r²SCAN gives the neutral tantalum vacancy in TiTaRu2 (P4/mmm) (supercell of 32 atoms) a near-Fermi-level density of states (DOS, window half-width ≈ 0.4 eV) of 0.405 states/eV per atom. DFT-LDA predicts that the neutral bromine vacancy in antimonyl bromide (P4/nmm) (supercell of 24 atoms) (remark: doubtful) has a calculated maximum bandgap in the neighbourhood of the Fermi energy of 1.333 eV. PET-OMat-S (machine-learned potential) gives the neutral aluminum vacancy in AlNb2 (P6_3/mmc) (36-atom simulation cell, Nb-rich chemical potentials) a formation energy of 1.79 eV. GGA-PBEsol predicts that the (11-20) face of ZrSiC2 (R3m) (9.9 Å thick film) has a mean nearest-neighbour (NN) spacing of 1.934 Å, a film thickness t from the outermost nuclear positions of 8.649 Å and a shortest nearest-neighbor distance of 1.820 Å. rev-vdW-DF2 gives As2S2Se (I4_1md) a formation energy from the elements of -0.04 eV atom⁻¹. r²SCAN predicts that silicon incorporated on the arsenic sublattice (site 1 of 3) in ordered MoP0.5As1.5 (Cm) (Si doping level: 5.56%) has a near-Fermi-level density of states (DOS, window half-width ≈ 0.4 eV) of 0.299 states/eV per atom. GGA-PBEsol predicts that the (0001) face of Fe3Sn (P6_3/mmc) (8.5 Å thick film) has a vacuum work function of 4.64 eV. GGA-PBE predicts that neutral antisite palladium on the lead sublattice in Pb2Pd3As (R-3m) (supercell of 24 atoms) has an average outward displacement of the defect's nearest neighbors of -0.075 Å and a maximum change in position of a host atom of 0.302 Å. GGA-PBE predicts that Hf4TiSnSi2O16 (P-4m2) has a mean atomic volume of 11.9 Å3/atom. optB88-vdW gives a 2D slab of ordered W0.5Mo0.5Te1.5Se0.5 a near-Fermi-level density of states (DOS, window half-width ≈ 0.4 eV) of 0.244 states/eV per atom and a mixing energy relative to isostructural WMoTe4 and WMoSe4 sheets of -16.89 meV per atom. revPBE+D3(BJ) gives a 2D slab of gallium monoselenide (P-6m2) (1-layer-thick film) a calculated lowest direct band-gap energy E_dir of 2.194 eV. As measured, bulk GaSe (ε, P-6m2) has a smallest direct gap of 2.03 eV (single crystal, optical absorption). HSE06@PBE predicts that a 2D slab of 4H-plumbous iodide (P6_3mc) (1-layer-thick film) has a calculated bandgap energy of 3.29 eV. When PbI2 (P63mc) is measured, the optical gap is 2.58 eV (nanostructure, 3 layers, 3 nm, 4 K, exciton photoluminescence peak wavelength). HSE gives the (11-20) face of PbSnTe2 (R-3m) (9.2 Å thick film) an electron affinity of 3.76 eV. r2SCAN+D3(BJ) gives the neutral selenium vacancy (next to 3 Sn) in SnPtS2Se2 (P3m1) (supercell of 24 atoms) an average outward displacement of the defect's nearest neighbors of -0.134 Å and a maximum change in position of a host atom of 1.256 Å. GGA-PBEsol predicts that SnPbF4 (P4/mmm) has a mean atomic volume of 16.6 Å3/atom. DFT-LDA gives the (110) face of rock-salt zirconium(III) nitride (Fm-3m) (8.1 Å thick film) (remark: doubtful: it includes the strain energy of another functional's geometry) a surface energy σ of 3.14 J m-2.